strontium tin phosphide (SrSnP) in P4/nmm by r2SCAN → bulk modulus 45 GPa
strontium copper silicide (SrCu₄Si₃) in P4/mmm, spin-orbit: if heavy by r2SCAN with the coupling to phonons → Sommerfeld coefficient γ in r2SCAN, with any correction for spin-orbit coupling 9.92 mJ/(mol K²)
barium lanthanum bismuth oxide (Ba₂LaBiO₆) in C2/m by HSE06 → theoretical least direct gap 3.88 eV, density 7.07 g/cm³, energy above competing phases -55 meV/atom [expt.: optical gap = 1.77 eV (monoclinic double perovskite, powder, diffuse reflectance)]
β-distrontium silicate in P2₁/c by Meep, on r2SCAN with the gap of HSE06 → efficiency of a flat lens's zone at 365 nm 33.4 %
intermetallic LiPdBi₂ in P-3m1 by r2SCAN → theoretical band gap 0.00 eV
calcium palladium oxide (Ca₂Pd₃O₈) in C2/m, temperature: 300, mass of: Ca, mass: 112.4 by Boltzmann equation in r2SCAN+U, with Ca's mass set to 112.4 → share of the lattice thermal conductivity that is tunnelling between modes at 300 K by the Boltzmann equation in r2SCAN+U, with one element's mass changed 1.26 %, share of the heat-carrying phonons' scattering that is by four-phonon collisions at 300 K by the Boltzmann equation in r2SCAN+U, with one element's mass changed 3.7 %, free path beyond which half of the heat is carried at 300 K by the Boltzmann equation in r2SCAN+U, with one element's mass changed 70.3 nm, lattice thermal conductivity along a at 300 K by the Boltzmann equation in r2SCAN+U, with one element's mass changed 10.84 W/(m K), lattice thermal conductivity along b at 300 K by the Boltzmann equation in r2SCAN+U, with one element's mass changed 15.17 W/(m K), lattice thermal conductivity along c at 300 K by the Boltzmann equation in r2SCAN+U, with one element's mass changed 15.36 W/(m K)
silver beryllium tin sulfide (Ag₂BeSnS₄) in I-4 by DD-RSH-CAM with spin-orbit coupling → theoretical excess of the least direct gap over the band gap by DD-RSH-CAM 0.00 eV
CsSb2S4 in P-1 by phonons at Γ and the response to a field (r2SCAN+rVV10) → static permittivity, as AMSET was given it 20.1, polar phonon's effective energy 24 meV
LiAsO₃ (lithium metaarsenate) in R3c, spin-unpolarized by HSE06+D3 → volume 8.2 Å³/atom [expt.: LiAsO3 (R-3): volume = 9.48 Å³/atom (diffraction)]
Tb2Mg3Co2 in Cmmm by r2SCAN → formation energy -0.10 eV/atom
Cu2InBSe4 in I-4 by r2SCAN → volume 20.6 Å³/atom
silver zinc indium selenide (AgZnInSe₃) in Cm by r2SCAN+rVV10 → density 5.63 g/cm³, energy above competing phases 18 meV/atom, cohesive energy 3.18 eV/atom
Mg₂InSbO₆ in R3 by HSE06 → lattice thermal conductivity in its best direction at 300 K by the Boltzmann equation in HSE06 11.29 W/(m K)
orthorhombic perovskite scandium orthoaluminate by r2SCAN → formation energy -3.57 eV/atom
WTeS in P-3m1 by r2SCAN+rVV10 → magnetic moment 0.00 μB/atom
MgGe₂O₅ in Pbam by r2SCAN with independent particles and HSE06's gap, at 589 nm → birefringence at 589 nm, if that lies below the direct gap 0.043, refractive index at 589 nm, if that lies below the direct gap 1.84